- BaSrHgAs₂ (space group P3m1), +4.5% uniaxial strain along [1-100], other dimensions held: PET-MAD-S 1.6 (machine-learned potential) energy difference ΔE with respect to the unstrained lattice 12.23 meV/atom, uniaxial stress σ (positive in tension) 2.649 GPa
- InGa₂AuSb₄ (space group Pmm2): r2SCAN calculated electronic band gap 0.00 eV
- Na₂GeO₃ (sodium metagermanate) (space group Cmc2₁), +1.5% biaxial strain in the (001) plane: PBEsol me* 0.42 m_e
- Cs2AgBiCl6 double perovskite (space group Fm-3m): r2SCAN atomic volume 31.6 Å³ per atom; vs experiment: volume = 31.43 Å³/atom (293 K, diffraction)